When BaCaTi₂O₆ (C2/c) is calculated with DFT-HSE06, the volume is 15.6 Å³ per atom.
When Cs₃Ga₂AsSe₃(101) (Pnma) is calculated with r2SCAN+rVV10 (remark: about 0.5 eV more on a face of like energy), the semilocal ionisation energy is 2.86 eV and the semilocal electron affinity is 1.08 eV.
When BeZrTe (Cmcm) is calculated with r2SCAN+rVV10, the energy above competing phases is 11 meV/atom and the states at Fermi level is 0.21 per eV per atom.
We ran r2SCAN+rVV10 on CsZnI₃ (Cmc2₁) and found that its shear modulus is 7 GPa and its Young's modulus is 17 GPa.
When Hf₄AlPb₂N₂(0001) (P6₃/mmc) is calculated with r2SCAN+rVV10, the surface energy is 0.26 J/m².
We ran DFT-HSE06 on Hg₅Ga₂Se₈ (P-4) and found that its formation energy is -0.44 eV per atom.
We ran DFT-HSE06 on Cs6PtGa4S10 (C2/m) and found that its calculated band gap is 3.21 eV.
We ran DFT-r2SCAN on the (103) surface of PbY2O2 (I4/mmm) and found that its work function is 3.33 eV.
When K₂PbZnO₄ (Pc) is calculated with DFT-r2SCAN, the volume is 17.0 Å³ per atom.
When FeTa₂N₃(10-14) (P6₃/mmc) is calculated with DFT-r2SCAN, the surface energy is 2.35 J/m².
When TiSi2O6 (C2/c) is calculated with DFT-r2SCAN, the energy above competing phases is 51 meV/atom.
When HoCoSi(101) (Pnma) is calculated with DFT-r2SCAN, the surface energy is 1.27 J/m².
We ran DFT-PBEsol on Rh₆GeSiAs₂ (Amm2) and found that its calculated band gap is 0.00 eV.
When OsSbP (P2₁/c) is calculated with the study of doping limits (r2SCAN+rVV10, against HSE06's band edges), the p-type doping limit above the valence-band top is -0.45 eV and the n-type doping limit below the conduction-band bottom is -0.14 eV.
When Sr₅O₄ (I4/m) is calculated with DFT-r2SCAN, the net magnetic moment is 0.00 μB per atom.
We ran r2SCAN+rVV10 on HgS (I4132) and found that its volume is 27.5 Å³ per atom. In the lab, HgS (F-43m) shows a volume of 25.05 Å³/atom (diffraction).
We ran DFT-r2SCAN on Mg5Ta4O15 (P1) and found that its density is 6.84 g/cm³ and its cohesive energy is 6.53 eV/atom.
We ran DFT-PBEsol on Ni₂Sn(11-20) (P6₃/mmc) (non-spin-polarized) and found that its surface energy is 1.29 J/m².
We ran DFT-HSE06 on NaSr₃Be₃(BO₃)₃F₄ (R3m) and found that its calculated least direct gap is 6.80 eV and its calculated band gap with spin-orbit coupling is 6.77 eV.
When Ca3Zn3Te2O12 (Ia-3d) is calculated with DFT-r2SCAN, the density is 5.10 g/cm³, the energy above competing phases is -59 meV/atom and the cohesive energy is 4.57 eV/atom.
We ran DFT-r2SCAN on In₅Al₇N₇ (P3m1) and found that its density is 5.21 g/cm³, its energy above competing phases is 52 meV/atom, its cohesive energy is 4.87 eV/atom and its states at Fermi level is 0.11 per eV per atom.
We ran DFT-r2SCAN on Co₃Ga₄ (Cmmm) and found that its volume is 12.6 Å³ per atom.
We ran DFT-r2SCAN on Gd(OH)Se (P2₁/m) and found that its density is 6.05 g/cm³, its energy above competing phases is -40 meV/atom and its cohesive energy is 5.08 eV/atom.
We ran r2SCAN+U on La₂NiHfO₆(112) (P2₁/c) and found that its ionization potential is 5.64 eV.